HSE06 predicts that Fe3Co4Sn2 in P-3m1 (on the lattice of Fe3Co4Ge2) has a theoretical E_gap of 0.00 eV. r²SCAN gives MgSc2SiN4 in I-42m a θ_D from the mean sound velocity of 609.0 K. optPBE-vdW predicts that Mg1 Mn3 Ni3 Sc5 in Imm2 has a net spin moment of 0.51 Bohr magnetons per atom. GGA-PBEsol gives CsOsF6 in R-3m (+1% uniaxial strain along [1-100], other dimensions held) a net spin moment of 0.38 Bohr magnetons per atom. PET-OMAD-S (machine-learned potential) gives PbZrO3 in P21/m (+1.2% uniaxial strain along [010]) a strain energy of 0.770 meV atom⁻¹ and a σ (uniaxial, tension positive) of 1.572 GPa. r²SCAN+SOC predicts that As1 C1 V3 in Cmcm has an atomic volume of 12.0 Å3/atom. As measured, it has a volume of 12.21 Å³/atom (diffraction). r²SCAN predicts that Co1 Ni1 S3 in R-3 has an E_form of -0.42 eV/atom. r²SCAN predicts that Cr1 Hf1 Na1 Te4 in Cm (↑↓↑↓ spin stacking of (110) planes) has an atomic volume of 31.4 Å3/atom. PET-MAD-S 1.6 (machine-learned potential) predicts that MgLaAgSn2 in I-4m2 (remark: without LO-TO splitting) has a highest-frequency Γ mode without LO–TO splitting of 244 1/cm. PET-OMat-S (machine-learned potential) predicts that γ-FeSi2 has an atomic volume of 13.1 Å3/atom. As measured, FeSi2 (P4/mmm) has a volume of 12.47 Å³/atom (diffraction). PET-OMat-S (machine-learned potential) predicts that BeTiIrAl in F-43m has an E_form of -0.66 eV/atom. HSE06 gives Hg1 Mg4 S5 in R-3m an absorption edge at α = 10 μm⁻¹ of 3.577 eV, a reflectance at 589 nm of 19.56 %, a refractive index at a wavelength of 589 nm of 2.586, an absorption index k at 589 nm of 0.000, a refractive index at a wavelength of 193 nm of 3.267 and an absorption index k at 193 nm of 1.499. r²SCAN predicts that Al2 P6 Sc1 in P6/mmm has a DOS near E_F (about ±0.2 eV) of 0.357 states/eV per atom. GGA-PBEsol gives Hf1 Ir6 Ti1 in Fm-3m an atomic volume of 14.6 Å3/atom. AM05 gives Au1 K2 in P6/mmm a DOS near E_F (about ±0.2 eV) of 0.331 states/eV per atom, a mean Fermi velocity ⟨v_F⟩ of 7.076 10⁵ m/s, a G_Hill of 2.39 GPa, a Young's modulus (Voigt–Reuss–Hill average) of 6.82 GPa, a C11 of 23.94 GPa and a C12 of 23.21 GPa. GGA-PBEsol gives FeF2 in I4/mmm a DOS near E_F (about ±0.4 eV) of 0.921 states/eV per atom and a largest atomic spin magnetic moment of 3.571 Bohr magnetons. When FeF2 (rutile, P42/mnm) is measured, the ordered moment is 4.05 μB (powder, for Fe, neutron diffraction). WC gives Cd1 Sc2 Zn5 in Amm2 a DOS near E_F (about ±0.2 eV) of 0.480 states/eV per atom. r²SCAN gives Ba2 Fe1 O6 Sc1 in P4/mmm (P4/mmm ordering, 67% unlike pairs) a net spin moment of 0.34 Bohr magnetons per atom. N12 gives Ti2Co3Mg2 in R3m a net spin moment of 0.31 Bohr magnetons per atom. GGA-PBEsol predicts that Cd1 Mn1 S2 in R3m (remark: not the ground state) has a lowest Γ-point phonon frequency excluding acoustic modes (imaginary reported as negative) of 48.94 1/cm. HSE06 gives L12 PdCu3 in Pm-3m (under uniaxial strain of +2% in the [001] direction) a theoretical E_gap of 0.00 eV. In experiments on unstrained PdCu3 (Fm-3m), the band gap is 0 eV (a metal, no gap). r²SCAN predicts that Al2 Co1 Cu3 Hf2 in P3m1 (under uniaxial strain of -0.8% in the [11-20] direction) has an avg. transverse strain ε_T of 0.223 %. r²SCAN predicts that TlSbF6 in R-3m (started as C2/m) has a theoretical E_g^dir of 4.917 eV. GGA-PBEsol predicts that Ga5 In2 P6 Sb1 in R3m has an atomic volume of 22.7 Å3/atom.